Simulation summary

Crystal	Space group	Case	Functional	Remark	Result	lab value
tetragonal ordered In0.5Al0.5Sb	P-4m2	external pressure of 4 GPa	DFT (PBE)	-	cell volume per atom 30.8 Å^3/atom	-
orthorhombic ordered Mg0.75Zn0.25O	Imm2	under uniaxial strain of -2% in the [100] direction	HSE06@PBE	-	calculated band gap 4.16 eV	-
monoclinic Al6S7	P2_1/m	-	DFT (PBEsol)	-	cell volume per atom 17.8 Å^3/atom	-
orthorhombic GeHf3O8	Cmmm	-	rev-vdW-DF2	-	hole eff. mass (directional harmonic avg.) 1.910 m_0	-
tetragonal Au2Na2SeTe	P4mm	external pressure of 1.5 GPa	PET-MAD-S 1.6 (machine-learned potential)	-	softest optical mode frequency at q = 0 (negative if unstable) -61.88 cm^-1	-
fergusonite lutetium tantalate	C2/c	-	PET-OMAD-S (machine-learned potential)	-	G_H 63.82 GPa; VRH-averaged elastic modulus E 165.9 GPa; ν_H 0.300; longitudinal wave speed c_L in a polycrystal 4.763 km/s; polycrystalline transverse sound velocity 2.546 km/s; Debye temperature from elastic wave velocities 371.9 K	-
tetragonal N3Sc2Y	I4/mmm	-	LAK	-	hole eff. mass (directional harmonic avg.) 0.377 m_0	-
CuPt-type In0.5Ga0.5P	-	(0001) biaxial strain, ε = +1%	DFT (PBE)	-	unit-cell edge length a 4.094 Å; unit-cell parameter c 19.83 Å; density 4.266 g/cc; ⟨d_NN⟩ 2.442 Å; min. Ga–1NN distance 2.379 Å; longest Ga bond length in the first coordination shell 2.473 Å	-
trigonal ordered ZnSe0.5Te0.5	P3m1	+1.5% [11-20]/[1-100] shear strain	DFT-LDA	doubtful: it includes the strain energy of another functional's geometry	ΔE vs. the undeformed cell 0.384 meV/atom	-
hexagonal CuTa	P-6m2	-	DFT (PBEsol)	-	ΔH_f 0.26 eV/atom	-
tetragonal ordered GaP0.2As0.8	I-4	-	mBJ	-	calculated smallest valence-to-conduction band gap at the same k-point 1.494 eV	GaP0.2As0.8 (alloy, F-43m): band gap = 1.62 eV (300 K)
half-Heusler ErNiSb	-	(001) biaxial strain, ε = -0.75%	DFT-LDA	doubtful	electronic density of states near the Fermi level (within about 0.2 eV) 3.960 states/eV per atom	-
rutile titania	-	-	PET-MAD-S 1.6 (machine-learned potential)	-	bulk modulus B 217 GPa	bulk modulus = 216 GPa (rutile, isothermal)
beta-MgPd3	-	-	DFT (PBE)	-	cell volume per atom 15.6 Å^3/atom	-
monoclinic Al6AsP2Sb3	Cm	under uniaxial strain of +0.8% in the [001] direction	PBE+D3(BJ)	doubtful: it includes the strain energy of another functional's geometry	ΔE vs. the undeformed cell 1.816 meV/atom	-
PbO	-	sheet, +0.5% biaxial strain in its plane	MACE-MPA-0 (machine-learned potential)	-	ΔE vs. the undeformed cell 0.321 meV/atom; average in-plane stress σ_2D (+ tensile, − compressive) 0.243 N/m	-
olivine lithium ferrophosphate	-	(100) biaxial strain, ε = +1.6%	DFT (PBE)	not the ground state	unit-cell edge length a 10.27 Å; b 6.132 Å; unit-cell parameter c 4.809 Å; density 3.462 g/cc; ⟨d_NN⟩ 1.715 Å; min. Fe–1NN distance 2.084 Å	LiFePO4 (Pnma): a = 10.336, b = 6.006, c = 4.693 Å (293 K, diffraction, on the paper's own axes); unstrained LiFePO4 (triphylite, Pnma): density = 3.58 g/cm³
monoclinic O2SnZn	Cm	-	DFT-LDA	-	electron effective mass m* 0.22 m_0	-
zinc blende aluminum antimonide	-	(001) biaxial strain, ε = -0.8%	PBEsol+D3(BJ)-ATM	-	calculated band gap 1.02 eV	unstrained AlSb (F-43m): band gap = 1.6 eV
titanium diselenide (TiSe2)	-	2D slab, fixed TiS2 cell	DFT-LDA	without LO-TO splitting	top zone-centre optical mode 332 cm^-1	-
orthorhombic GeO8Zr3	Pmmm	-	DFT (PBEsol)	-	ΔH_f -2.83 eV/atom	-
rhombohedral Ge5HfNb2Ta2	R3m	-	DFT (r2SCAN)	-	electronic density of states near the Fermi level (within about 0.2 eV) 0.441 states/eV per atom	-
monoclinic ordered InSe0.25S0.75	Pm	-	GW (G₀W₀@PBE)	-	calculated band gap 1.32 eV	-
WRuC	R3m	-	optB88-vdW	-	cell volume per atom 11.9 Å^3/atom	-
trigonal CoRu2	P-3m1	-	DFT (PBE)	-	c-axis unscreened plasma energy 6.750 eV; direction-averaged resistivity scaling figure of merit (ρ_0λ) 4.119 10⁻¹⁶ Ω m²; resistivity–mean free path product in the basal plane 3.703 10⁻¹⁶ Ω m²; ρ × λ parallel to the c axis 5.310 10⁻¹⁶ Ω m²	-
trigonal Ag2Pb3	P-3m1	-	PET-OMat-S (machine-learned potential)	-	softest optical mode frequency at q = 0 (negative if unstable) 43.26 cm^-1	-
rhombohedral sodium bismuth sulfide (NaBiS2)	R-3m	-	DFT (r2SCAN)	-	density 5.144 g/cc; ⟨d_NN⟩ 2.860 Å; unit-cell edge length a 4.044 Å; unit-cell parameter c 20.25 Å; minimum nearest-neighbour distance for Bi 2.838 Å	-
monoclinic ordered NiGe0.625Si0.375	Pm	-	DFT (r2SCAN)	-	electronic density of states near the Fermi level (within about 0.4 eV) 0.290 states/eV per atom	-
cubic perovskite lanthanum titanium trioxide	-	-	DFT (PBEsol)	-	cell volume per atom 11.9 Å^3/atom	volume = 12.05 Å³/atom (diffraction)
InGaPSb	P3m1	at 6 GPa	PBE+D3(BJ)	-	cell volume per atom 25.3 Å^3/atom	-
rhombohedral LuTbTe2	R-3m	-	DFT (PBEsol)	-	ΔH_f -1.33 eV/atom	-
orthorhombic O4SnTi	Pnc2	under uniaxial strain of -0.8% in the [010] direction	DFT (PBEsol)	-	cell volume per atom 11.2 Å^3/atom	-